Computed values

manganese(IV) oxide (MnO2) in Fd-3m by DFT-PBE => average volume per atom 11 A^3/atom [experimental value: MnO2 (P42/mnm): volume 9.30 Å³/atom (diffraction)]
FeCo2Ni in P4/mmm, uniaxially strained by -1% along [100] by RPBE => magnetization M 1.6 μB/atom
Al5In3P2As2Sb4 in Cm, +0.8% biaxial strain in the (010) plane by DFT-PBEsol => maximum first-shell bond length around indium 2.777 angstrom, out-of-plane strain ε_⊥ for the (010) orientation -0.536 %
Ge4Se3S in Pm-3m by MACE-MPA-0 (machine-learned potential) => formation enthalpy -0.2 eV atom⁻¹
KTlI2 in P-3m1 by RPBE (remark: without LO-TO splitting) => maximum zone-center phonon frequency (no LO-TO splitting) 98 cm-1
Fe3CoB2 in Fmm2, +0.8% biaxial strain in the (010) plane by DFT (LDA) => magnetization M 0.9 μB/atom
SiGeO4 in Cmmm by PBE0@PBE => theoretical bandgap energy 6.1 eV
Bi2Te3 in R-3m, +1% biaxial strain in the (0001) plane by GFN1-xTB (tight binding) => strain energy per atom 0.819 meV/atom, average of the two in-plane principal stresses (tension taken as positive) 0.423 GPa